Simulation summary

Calculations on Mg10 Sb2 Te7 in #5 with HSE06 yield a calculated band gap of 2.56 eV. Calculations on Ag1 I1 S2 W1 in #13 with G0W0 with spin-orbit coupling yield a calculated band gap of 1.73 eV. Calculations on Pt13B2 in P-1 with r2SCAN yield a formation energy per atom of -0.10 eV/atom. With HSE06, we obtain for Ge12Si12O47Se in P1 a calculated band gap of 4.37 eV. Calculations on O5 Sn2 W1 in #14 with r²SCAN+rVV10 yield an atomic volume of 16.4 Å³ per atom. With HSE06, we obtain for Al1 La1 O3 in #74 a calculated band gap of 5.13 eV. As measured, Al1 La1 O3 (R-3c) has a band gap of 5.6 eV (single crystal, optical measurement). With a learned potential, on slabs that it relaxed and DFT didn't, we obtain for La4Ni13 in R-3m a mean surface energy γ of the equilibrium morphology (slabs relaxed by ML force field, not by DFT) of 1.27 J m-2, a percentage area of the dominant form in the equilibrium habit, from slabs optimised with a machine-learned interatomic potential and not DFT of 44 %, an equilibrium morphology flatness from MLFF-optimised slabs without DFT re-optimisation of 2.06, an equilibrium morphology elongation (slabs optimised with an ML potential, not with DFT) of 1 and an equilibrium morphology sphericity (slabs optimised by ML potential, not by DFT) of 0.86. Calculations on B24 In1 Nd3 in #229 with r2SCAN yield a crystallographic density D_x of 4.67 g cm⁻³, an energy above the convex hull of competing phases of 33 meV per atom and a total DOS at the Fermi energy of 0.08 per eV per atom. Calculations on Cd1 O3 Pt1 in #148 with HSE06 yield a calculated min. direct gap of 3.03 eV, a calculated E_gap with SO coupling of 2.87 eV, a crystallographic density D_x of 9.54 g cm⁻³ and an energy above the convex hull of competing phases of 61 meV per atom. With r2SCAN, we obtain for Pt3 Sc2 Y3 in #193 an atomic volume of 22.0 Å³ per atom. With r2SCAN, we obtain for a (0 0 1)-oriented Li12 Nb2 O17 Sb2 surface in #8 a surface energy σ of 0.88 J m-2. With r2SCAN, we obtain for a neutral N vacancy in Ti13Nb3N16 in Pm-3m a total magnetic moment change ΔM upon vacancy formation of 0.00 μB. With PBEsol, we obtain for W2Os3Ir3 in P21/m a modulus of rigidity (G) of 231 GPa and a tensile modulus of 578 GPa. With r2SCAN, we obtain for Fe3 Mn1 N1 in #221 a crystallographic density D_x of 7.02 g cm⁻³, an energy above the convex hull of competing phases of 159 meV per atom, a cohesion energy of 4.48 eV/atom and a total DOS at the Fermi energy of 0.60 per eV per atom. Calculations on Ge2 Ir1 in #225 with r2SCAN yield a modulus of rigidity (G) of 25 GPa and a tensile modulus of 72 GPa. With r2SCAN, we obtain for beta-PbO in Pbcm a crystallographic density D_x of 9.04 g cm⁻³, an energy above the convex hull of competing phases of 10 meV per atom and a cohesion energy of 4.04 eV/atom. In experiments on it, the density is 9520 kg/m³ (massicot, β) and the cohesive energy is 3.4134 eV per atom (yellow, 0 K). With r2SCAN, we obtain for Ir2 O7 Tl2 in #74 a formation energy per atom of -0.90 eV/atom. Calculations on Co3 Ge4 Rh8 in #123 with r2SCAN yield a crystallographic density D_x of 10.49 g cm⁻³, an energy above the convex hull of competing phases of 25 meV per atom, a cohesion energy of 5.23 eV/atom and a total DOS at the Fermi energy of 0.16 per eV per atom. Calculations on AgGaP2S6 in C2 (orbitals: Ag Ga P S) with r²SCAN+rVV10 yield a P p contribution to the monolayer valence band maximum of 1 %, a S s contribution to the monolayer valence band maximum of 1 %, a S p contribution to the monolayer valence band maximum of 74 %, a relative Ag-s weight at the conduction band edge of the isolated layer of 4 %, a proportion of silver d states at the conduction-band edge of an isolated monolayer of 0.00 % and a relative Ga-s weight at the conduction band edge of the isolated layer of 29 %. Calculations on a (0 1 0)-oriented Cu1 La8 Ni2 Ru1 surface in #6 with r2SCAN (remark: on the La4NiRu side of (010), C next to La, H to La and Ni) yield a kinetic barrier to dissociative adsorption of CH₄ gas with the r2SCAN meta-GGA of 0.70 eV, an activation barrier E_a for CH₄(ads) dissociation calculated with the r2SCAN functional of 0.82 eV, an E_TS(CH₄ dissociation, r²SCAN) of 0.70 eV and an adsorption energy ΔE_ads of CH₄ dissociated into neighboring fragments, calculated with r2SCAN of -0.78 eV. Calculations on Mn2 Rh2 Sb1 in #129 with PBEsol yield a formation energy per atom of -0.14 eV/atom. Calculations on Ba3 Hf1 O5 in #123 with r2SCAN yield a B_0 of 106 GPa. With HSE06 with spin-orbit coupling, we obtain for Bi1 Na1 S2 in #166 a minimum direct gap minus fundamental gap from HSE06 with spin-orbit coupling of 0.12 eV and a decrease in the HSE06 bandgap on including SOC of 0.62 eV. With RPBE, we obtain for a (1 1 1)-oriented Co1 Ga3 surface in #136 (remark: relaxed again to a volume 8% larger than its try's) a ΔE_H (RPBE) of -0.18 eV. Calculations on Ag1 Ba4 O12 Ta3 in #148 with r2SCAN yield a B_0 of 131 GPa. Calculations on Ru1 S1 Sb1 in #4 with r²SCAN+rVV10 yield an atomic volume of 18.4 Å³ per atom. With r2SCAN, we obtain for Y3C2 in C2/m an atomic volume of 20.5 Å³ per atom. With r²SCAN+rVV10, we obtain for NaHf20Al5Te10 in P4/m an atomic volume of 24.3 Å³ per atom. With r2SCAN, we obtain for the (201) surface of NaLaTi2O6 in C2/m a surface energy σ of 1.20 J m-2. Calculations on B2 Br1 Co4 La3 Si2 in #123 with r2SCAN yield an average surface energy of the equilibrium crystal shape of 0.33 J m-2, a largest {hkl} Wulff area fraction of 81 %, a flatness of the Wulff construction of 9.27 and a particle elongation (Gibbs–Wulff construction) of 1. With HSE06, we obtain for Ge1 O2 in #87 a formation energy per atom of -1.67 eV/atom. Measurements on Ge1 O2 (phase not stated) find a formation enthalpy of -580 kJ/mol (298 K). Calculations on Mn16 Nb15 V1 in #225 with r2SCAN yield a calculated band gap of 0.00 eV.